Nb₃C₂ in C2/m, no. 12 by DFT-HSE06 → density of states within about 0.4 eV of the Fermi energy 0.318 states/eV per atom
CuAgK₂F₆ in I4/mmm, no. 139, neutral F vacancy defect, 30-atom host supercell by DFT-r2SCAN → density of states within about 0.4 eV of the Fermi energy 0.317 states/eV per atom
PtHfSr (100) surface in P4/nmm, no. 129, t_film = 11.7 Å by DFT-HSE06 → calculated E_gap 0.00 eV
MgCd2Hg2Se5 in I-4m2 by DFT-r2SCAN → ΔE_f -0.69 eV per atom
CoTiGe, (101̄0) surface slab, around 10 Å in thickness, indices relative to the ordered structure's axes, outermost Co exchanged for Pd by DFT-HSE06 → work function Φ 4.77 eV
NbTa₅C₃Se₆ in Cm, no. 8 by r2SCAN-L (remark: doubtful: it includes the strain energy of another functional's geometry) → ΔE_f -0.86 eV per atom
Zn₂Ni₃Ti in P3̄m1, no. 164 by BEEF-vdW → density of states within about 0.4 eV of the Fermi energy 0.702 states/eV per atom
Ru2PtNiAl4 in P4/mmm by DFT-r2SCAN → a-axis length 3.011 angstrom, lattice constant c 11.59 angstrom, density ρ 8.907 g cm⁻³, average distance from each atom to its closest neighbor 2.560 angstrom, shortest nearest-neighbor distance 2.541 angstrom
1T-NbSe₂ in P3̄m1, no. 164 by r2SCAN+D3(BJ) → mean atomic volume 21.9 Å³ per atom; vs experimental value: NbSe2 (P-6m2): volume 21.56 Å³/atom (diffraction)
monoclinic WP₂ (110) surface, t_film = 8.7 Å by DFT-r2SCAN → average distance from each atom to its closest neighbor 2.370 angstrom, separation of the film's two opposite outermost atomic planes 7.916 angstrom, shortest nearest-neighbor distance 2.179 angstrom
Co₂ZrMg (110) surface in Fm3̄m, no. 225, t_film = 4.3 Å by PBEsol+DMFT → largest persistent d-electron local moment in the paramagnet 0.318 Bohr magnetons, largest unscreened (instantaneous) d-shell local moment 1.411 Bohr magnetons, mass enhancement m*/m 1.498
TiS3 in P21/m, Ir substituting for S (site 2 of 3), 1 in 24 by HSEsol → calculated energy of the lowest unoccupied state relative to the highest occupied state 0.793 eV, total spin magnetic moment of the cell 1 Bohr magnetons, highest spin moment of any atom 0.687 Bohr magnetons
Sc4RhGa3 in P4/mmm, (110) surface, 11.6 Å film by DFT-r2SCAN → average distance from each atom to its closest neighbor 2.822 angstrom, separation of the film's two opposite outermost atomic planes 9.614 angstrom, shortest nearest-neighbor distance 2.591 angstrom
Ag₂AsS₃ in Cm, no. 8, S-site Te (next to 2 Ag and 2 As), sublattice concentration 1/15 by vdW-DF-cx → density of states within about 0.4 eV of the Fermi energy 0.282 states/eV per atom
Cd₂MgSe₃ in Cm, no. 8, Se-site S (site 2 of 6), sublattice concentration 1/12 by PBEsol+D3 (remark: doubtful: it includes the strain energy of another functional's geometry) → ΔE_sub -0.31 eV
In₂AsSb in Pm, no. 6, neutral In vacancy defect (site 6 of 6), 24-atom host supercell by DFT-r2SCAN → average outward breathing displacement of the defect's nearest neighbours -0.428 angstrom, largest displacement magnitude among host-lattice atoms 0.904 angstrom
HfCo6Zn5 in Cmmm, (010) surface, 12.2 Å film by DFT-r2SCAN (remark: doubtful: the cells may be in different spin or electronic states, so their differences needn't come from the stated change) → density of states within about 0.2 eV of the Fermi energy 0.872 states/eV per atom
Mg3Zn4S2Se5 in R3m by DFT-HSE06 → calculated largest eigenvalue gap in the neighborhood of the Fermi level 2.596 eV, calculated energy of the lowest unoccupied state relative to the highest occupied state 2.596 eV
InZr₂C in R3̄m, no. 166, In-site Ag, sublattice concentration 1/7 by DFT-r2SCAN → density of states within about 0.4 eV of the Fermi energy 0.378 states/eV per atom
InCu₃Au₄ in C2/m, no. 12, neutral Cu vacancy defect (next to 8 Au and 4 Cu), 32-atom cell, μ_i = μ_i(pure element) by r2SCAN+SOC → energy of formation 0.49 eV
CdAg₂GeTe₄ in I4̄2m, no. 121, Ge-site Sn, sublattice concentration 1/4 by DFT-HSE06 → calculated largest eigenvalue gap in the neighborhood of the Fermi level 0.571 eV, calculated energy of the lowest unoccupied state relative to the highest occupied state 0.571 eV
ZnIr₄Nb₅ in P4/mmm, no. 123, neutral Nb vacancy defect (site 1 of 3), 40-atom cell, μ_i = μ_i(pure element) by PET-OMat-S (machine-learned potential) → energy of formation 2.37 eV
AlZr₃C₂ MAX phase in P6₃/mmc, no. 194, Zr-site Y (6-fold site), sublattice concentration 1/18 by r2SCAN+SOC → ΔE_sub 1.46 eV
NbFr₂Br₆ (110) surface in Fm3̄m, no. 225, t_film = 11.4 Å by DFT-PBEsol → work function Φ 4.25 eV
NiTiSrAs₂ (100) surface in I4̄m2, no. 119, t_film = 3.9 Å by DFT-HSE06 → E_vac − E_VBM 4.31 eV
Ni₆PtCo in P6̄m2, no. 187, neutral Pt-on-Ni antisite defect (site 2 of 2), 24-atom host supercell by DFT-HSE06 (remark: doubtful: the cells may be in different spin or electronic states, so their differences needn't come from the stated change) → density of states within about 0.4 eV of the Fermi energy 0.308 states/eV per atom, degree of spin polarisation around E_F -29.63 %, total spin magnetic moment of the cell 22.5 Bohr magnetons, highest spin moment of any atom 2.315 Bohr magnetons
CuAu-I-type MnNi by DFT-PBEsol → calculated E_gap 0.00 eV; vs experimental value: MnNi (L1_0, P4/mmm): band gap 0 eV (a metal, no gap)
Hf₃PTe₃ (010) surface in P2₁/m, no. 11, t_film = 3.8 Å by DFT-r2SCAN → density of states within about 0.2 eV of the Fermi energy 0.560 states/eV per atom
CdPbBr₂I₂ in C2/m, no. 12, neutral Cu interstitial, 36-atom cell, μ_i = μ_i(pure element) by r2SCAN+D3(BJ) → energy of formation 2.28 eV
GaIn₄Pt in P4/mmm, no. 123 by HISS → density of states within about 0.4 eV of the Fermi energy 0.276 states/eV per atom
IrTi (010) surface in Cmcm, no. 63, t_film = 4.1 Å by r2SCAN+SOC (remark: doubtful: the cells may differ in a second way, such as a distortion that only some of them made, so their differences needn't come from the stated change) → density of states within about 0.4 eV of the Fermi energy 0.870 states/eV per atom
ZnRuCa in C2/m, no. 12, Ca-site Hf, sublattice concentration 1/12 by r2SCAN+SOC (remark: doubtful: it includes the strain energy of another functional's geometry) → ΔE_sub -0.02 eV